| formula | symmetry | case | measured | theory | remark | result |
|---|---|---|---|---|---|---|
| trigonal SnAl2ZnO6 | P-3m1 | +2.4% biaxial strain in the (0001) plane, other dimensions held | - | vdW-DF2 | - | energy relative to the unstrained cell 14.08 meV/atom; mean in-plane stress, positive in tension 7.597 GPa |
| tetragonal TaCs2SCl5 | I4mm | - | - | r²SCAN | - | volume 31.5 Å³ per atom |
| orthorhombic MnSr2O3 | Immm | - | - | HSE | without LO-TO splitting | top optical phonon 527 cm⁻¹ |
| chalcopyrite MgSnAs2 | I-42d | - | - | r²SCAN | - | volume 27.7 Å³ per atom |
| B11 AgTi | P4/nmm | +2.4% uniaxial strain along [110] | - | EAM (force field) | - | lowest optical phonon at the zone centre (negative if imaginary) 79.05 cm⁻¹ |
| tetragonal SnNiBaGe2 | I4mm | - | - | r²SCAN | - | resistivity at 300 K 18.5 μΩ cm |
| cubic Rh2Sb | Fm-3m | - | - | MACE-MPA-0 (machine-learned potential) | - | energy of formation -0.34 eV per atom |
| Mg4GeSn | R-3m | - | - | GW (G₀W₀@r2SCAN) | - | theoretical band gap 0.39 eV |
| rhombohedral Ge2S3 | R-3 | -2% uniaxial strain along [0001] | - | rVV10 | - | energy relative to the unstrained cell 0.693 meV/atom; uniaxial stress, positive in tension -0.524 GPa |
| CdMgS2 | R3m | - | - | DD-r2SCANH | - | theoretical band gap 3.58 eV |
| PtPdSi4 | P4/mmm | - | - | HSE | - | energy of formation -0.36 eV per atom |
| trigonal Sn3S2Se4 | P3m1 | -0.5% uniaxial strain along [0001] | - | HSE06+D3(BJ) | without LO-TO splitting | top optical phonon 338 cm⁻¹ |
| CrB-type CaSi | Cmcm | - | volume = 24.22 Å³/atom (diffraction) | DFT-LDA | - | volume 22.3 Å³ per atom |
| Y2HfTi3Ir4 | C222 | - | - | r²SCAN | - | volume 19.8 Å³ per atom |
| monoclinic HgLiCl3 | C2/m | - | - | rVV10 | - | volume 24.6 Å³ per atom |
| hexagonal In2ZnPt | P63/mmc | - | - | r²SCAN | - | volume 19.3 Å³ per atom |
| orthorhombic LiNaClBr | Pmm2 | - | - | PET-OMAD-S (machine-learned potential) | - | volume 26.7 Å³ per atom |
| LiNbO3-type TiZnO3 | R3c | - | TiZnO3 (R-3): static permittivity = 21 (ceramic, at microwave frequency) | GGA-PBEsol | - | static permittivity 37.3 |
| monoclinic Bi3AuIn2 | Cm | - | - | HSE12s+SOC | - | theoretical band gap 0.00 eV |
| orthorhombic GeO | Pmn21 | - | - | r2SCAN+rVV10 | - | theoretical band gap 1.18 eV |
| rock-salt BaS | Fm-3m | - | band gap = 3.81 eV (NaCl type, single crystal, 2 K, indirect, X conduction band to Γ valence band) | DFT-LDA | - | theoretical band gap 1.96 eV |
| rhombohedral ZrY2N2 | R-3m | - | - | rVV10 | without LO-TO splitting | top optical phonon 442 cm⁻¹ |
| monoclinic AlInSc2N4 | Pm | - | - | r²SCAN | - | mean electron mass 0.27 electron masses |
| Pb2SnS3 | Pmmn | - | - | r²SCAN | - | theoretical band gap 0.82 eV |